Simulation summary

r2SCAN gives Ca6O8Ru in Fm-3m a maximum local magnetic moment of 1.18 Bohr magnetons and a magnetisation μ_0M of 0.00 T. r2SCAN+U predicts that BCu3O5 in P21/c has a maximum local magnetic moment of 0.67 Bohr magnetons, a magnetisation μ_0M of 0.00 T and a lowest energy among non-FM spin configurations, referenced to FM of -9 meV per magnetic atom. r2SCAN+U gives Cl6MnNb in R-3 a maximum local magnetic moment of 4.46 Bohr magnetons and a magnetisation μ_0M of 0.00 T. r2SCAN predicts that Ti6Ga4N in C2221 has a maximum local magnetic moment of 0.76 Bohr magnetons, a magnetisation μ_0M of 0.00 T, an abs((N_↑ − N_↓)/(N_↑ + N_↓)) at E_F of 0.00 % and a lowest energy among non-FM spin configurations, referenced to FM of -32 meV per magnetic atom. r2SCAN+U gives CaLaFeMoO6 in P21 a maximum local magnetic moment of 3.92 Bohr magnetons, a magnetisation μ_0M of 0.29 T and a lowest energy among non-FM spin configurations, referenced to FM of -105 meV per magnetic atom. r2SCAN predicts that CCr2Si2Th in P4/mmm (remark: the magnetic order is undecided) has a maximum local magnetic moment of 1.40 Bohr magnetons, a magnetisation μ_0M of 0.00 T, an abs((N_↑ − N_↓)/(N_↑ + N_↓)) at E_F of 0.00 % and a lowest energy among non-FM spin configurations, referenced to FM of -1 meV per magnetic atom. r2SCAN predicts that ThCr2Si2-type LaCo2P2 in I4/mmm (remark: the magnetic order is undecided) has a maximum local magnetic moment of 0.70 Bohr magnetons, a magnetisation μ_0M of 0.20 T, an abs((N_↑ − N_↓)/(N_↑ + N_↓)) at E_F of 21 % and a lowest energy among non-FM spin configurations, referenced to FM of -1 meV per magnetic atom. When it is measured, the ordered moment is 0.44 μB (tetragonal ThCr2Si2-type, for Co, neutron powder diffraction) and the saturation moment per atom is 0.16 μB. r2SCAN predicts that Fe5Co4Ge in C2/m has a maximum local magnetic moment of 3.04 Bohr magnetons, a magnetisation μ_0M of 2.08 T, an abs((N_↑ − N_↓)/(N_↑ + N_↓)) at E_F of 4 % and a lowest energy among non-FM spin configurations, referenced to FM of 142 meV per magnetic atom.